Simulation summary

[r²SCAN] Mg4IrNiIn2 [P-6m2], on the lattice of Mg4IrPtIn2: elastic constant C33 = 115.1 GPa, elastic constant C44 = 22.51 GPa, Poisson's ratio (Hill average) = 0.329, longitudinal speed of sound in a polycrystal = 4.214 km/s, transverse speed of sound in a polycrystal = 2.128 km/s, elastic Debye temperature = 264.2 K
[GFN1-xTB (tight binding)] Pb3ZnTe4 [R-3m]: bulk modulus = 78 GPa
[PET-OMat-S (machine-learned potential)] CsNa2BiSe4 [I-42m]: lowest optical phonon at the zone centre (negative if imaginary) = 35.14 cm⁻¹
[PET-OMat-S (machine-learned potential)] Co8NiAg [P3m1]: volume = 11.6 Å³ per atom
[HSE06] Cs2In2Bi2S [I4/mmm] (remark: doubtful: it includes the strain energy of another functional's geometry): energy of formation = -0.37 eV per atom
[PET-MAD-S 1.6 (machine-learned potential)] Pb4S3Te [Cmmm]: volume = 28.8 Å³ per atom
[AM05] layered perovskite Sr2RuO4 [I4/mmm], at 10 GPa: volume = 12.7 Å³ per atom [experiment: Sr2RuO4 (I4/mmm) at ambient pressure: volume = 13.64 Å³/atom (diffraction)]
[vdW-DF2] mercury(II) telluride [P63/mmc], at p = 4 GPa: mean Fermi velocity = 2.885 10⁵ m/s
[PET-OMAD-S+D3(BJ) (machine-learned potential)] Sc6WO12 [R-3], (0001)-plane biaxial strain: +1.2%: volume = 11.2 Å³ per atom [experiment: unstrained Sc6WO12 (R-3): volume = 11.64 Å³/atom (diffraction)]
[HSE06] La4Pd3Rh [Cm], ordered Cc structure: calculated band gap = 0.00 eV
[r2SCAN+rVV10] Cr2S2ClI [Pmm2]: volume = 22.8 Å³ per atom
[GGA-PBEsol] Fe2Ru9Ag [P4/mmm]: energy of formation = 0.27 eV per atom
[GGA-PBEsol] ZrSn2O6 [P-31m]: calculated band gap = 3.10 eV
[r2SCAN+rVV10] Cr3Cu [Cmmm]: density of states within about 0.2 eV of the Fermi level = 0.767 states/eV per atom, mean Fermi velocity = 3.812 10⁵ m/s
[LDA] CuInSn [F-43m]: energy of formation = -0.05 eV per atom
[LDA] LiNiI4 [P2/m]: calculated band gap = 0.00 eV
[MS1] titanium(IV) oxide-II [Pbcn]: volume = 10.4 Å³ per atom [experiment: TiO2 (P42/mnm): volume = 10.41 Å³/atom (diffraction)]
[r²SCAN] MoPd4Ag [Pmmm]: density of states within about 0.2 eV of the Fermi level = 0.558 states/eV per atom
[HSE06] LaInS2 [R-3m]: calculated smallest direct gap = 2.751 eV, hole mass (harmonic mean over directions) = 0.348 m_e
[r2SCAN+rVV10] C10H16N2O3S4 [C2/c]: energy of formation = -0.21 eV per atom
[GGA-PBEsol] double perovskite LiLa2RuO6, (001)-plane biaxial strain: +2.4%: largest spin moment on one atom = 1.871 μB, median energy of the optical transitions = 5.819 eV, energy relative to the unstrained cell = 6.723 meV/atom, mean in-plane stress, positive in tension = 3.893 GPa [experiment: unstrained LiLa2RuO6 (P21/c): ordered moment = 2.2 μB (powder, for Ru, neutron diffraction)]
[LDA] SrSb2O4 [R-3m] (remark: doubtful: the cell is unstable against strain in DFT): elastic constant C11 = 123.5 GPa, elastic constant C12 = 110.7 GPa, elastic constant C13 = 31.61 GPa, elastic constant C33 = 67.16 GPa, elastic constant C44 = -7.27 GPa
[mTASK] LiNaBi2S4 [P2/m]: hole mass (harmonic mean over directions) = 1.472 m_e
[optB86b-vdW] RuZn4Cd2 [I4/mmm]: density of states within about 0.2 eV of the Fermi level = 0.418 states/eV per atom